Calculated properties

Cs2Si2S5 [P21/m]
functional: HSEsol
calculated minimum vertical gap between the valence and conduction bands: 4.47 eV
mass per unit volume: 2.65 g cm⁻³
energy above the lowest-energy combination of other phases: 14 meV per atom

cubic Lu2CaSe4 [Fd-3m]
functional: HSE06
calculated minimum vertical gap between the valence and conduction bands: 3.17 eV

monoclinic lithium metatitanate [C2/c]
functional: r²SCAN
calculated minimum vertical gap between the valence and conduction bands: 2.94 eV

hexagonal manganese hexafluorozirconate [P6_3/mmc]
functional: r²SCAN+U
calculated minimum vertical gap between the valence and conduction bands: 5.22 eV

trigonal HgP2 [P-3m1]
functional: HSE06
calculated minimum vertical gap between the valence and conduction bands: 0.53 eV

monoclinic boron carbide [Cm]
functional: PBE
calculated minimum vertical gap between the valence and conduction bands: 3.11 eV
observed: B4C (icosahedral, R-3m): band gap = 2.0 eV

BeCrF6 [C2]
functional: r²SCAN+U
calculated minimum vertical gap between the valence and conduction bands: 1.23 eV

BaO2H2(O2) [C2/c]
functional: HSE06
calculated minimum vertical gap between the valence and conduction bands: 5.46 eV

trigonal BiSiTe3 [P-31m]
functional: HSE06
calculated minimum vertical gap between the valence and conduction bands: 1.26 eV
observed: BiSiTe3 (R-3): band gap = 0.25 eV (infrared absorption edge)

triclinic Th2CN4 [P-1]
functional: HSE06
calculated minimum vertical gap between the valence and conduction bands: 3.23 eV

monoclinic antimony trisulfide [Cm]
functional: HSE06
calculated minimum vertical gap between the valence and conduction bands: 1.41 eV
observed: Sb2S3 (Pnma): smallest direct gap = 1.72 eV (single crystal, direct, optical absorption)

rhombohedral Rb3As7 [R3m]
functional: HSEsol
calculated minimum vertical gap between the valence and conduction bands: 1.81 eV
mass per unit volume: 3.55 g cm⁻³

Ra2PtI2 [Pnma]
functional: HSE06
calculated minimum vertical gap between the valence and conduction bands: 2.49 eV

orthorhombic niobium oxytrifluoride [Imm2]
functional: r²SCAN+rVV10
calculated minimum vertical gap between the valence and conduction bands: 4.34 eV

orthorhombic PdCs2S2 [Immm]
functional: HSE06
calculated minimum vertical gap between the valence and conduction bands: 2.64 eV

LiTlF4 [I41/a]
functional: HSE06
calculated minimum vertical gap between the valence and conduction bands: 4.95 eV

triclinic PtTe2I6 [P-1]
functional: HSE06
calculated minimum vertical gap between the valence and conduction bands: 1.36 eV

cubic GaIn3P4 [P-43m]
functional: HSE06
calculated minimum vertical gap between the valence and conduction bands: 1.58 eV
observed: In0.75Ga0.25P (P63mc): band gap = 1.6 eV (nanostructure, 10 K, photoluminescence assigned to band-to-band emission)

elpasolite InNaRb2F6
functional: PBE0
calculated minimum vertical gap between the valence and conduction bands: 8.48 eV
mass per unit volume: 4.20 g cm⁻³
energy above the lowest-energy combination of other phases: -32 meV per atom

rhombohedral La2GeI2 [R-3m]
functional: rev-vdW-DF2
calculated minimum vertical gap between the valence and conduction bands: 0.36 eV

orthorhombic Mn3SiO8 [Cmmm]
functional: HSE06
calculated minimum vertical gap between the valence and conduction bands: 2.16 eV

tetragonal ThCaH6 [P4/mmm]
functional: r²SCANh
calculated minimum vertical gap between the valence and conduction bands: 0.98 eV
mass per unit volume: 6.01 g cm⁻³
energy above the lowest-energy combination of other phases: 29 meV per atom

orthorhombic V2OF3 [Amm2]
functional: r²SCAN+U
calculated minimum vertical gap between the valence and conduction bands: 0.59 eV

tetragonal Be2SeI2 [I-4m2]
functional: HSE06
calculated minimum vertical gap between the valence and conduction bands: 3.61 eV

Li2CdSiS4 [Pc]
functional: HSEsol
calculated minimum vertical gap between the valence and conduction bands: 4.47 eV
mass per unit volume: 2.88 g cm⁻³
energy above the lowest-energy combination of other phases: -31 meV per atom
observed: Li2CdSiS4 (Pmn21): band gap = 3.76 eV; Li2CdSiS4 (orthorhombic, Pmn21): density = 2.88 g/cm³ (X-ray density)

orthorhombic CuNaS [Pnma]
functional: HSE06
calculated minimum vertical gap between the valence and conduction bands: 1.61 eV
mass per unit volume: 4.04 g cm⁻³

monoclinic bismuth zinc titanate [Pm]
functional: HSE06
calculated minimum vertical gap between the valence and conduction bands: 3.93 eV

rhombohedral Cd3BiI3 [R3m]
functional: HSE06
calculated minimum vertical gap between the valence and conduction bands: 2.11 eV

RbNiBr3 [P63/mmc]
functional: PBE
calculated minimum vertical gap between the valence and conduction bands: 1.14 eV

trigonal BiCaKI6 [P312]
functional: HSE06
calculated minimum vertical gap between the valence and conduction bands: 3.23 eV

monoclinic Hg2OCl [C2/c]
functional: PBE
calculated minimum vertical gap between the valence and conduction bands: 1.73 eV

monoclinic Mn2CuNaO6 [Cm]
functional: r²SCAN+rVV10
calculated minimum vertical gap between the valence and conduction bands: 1.66 eV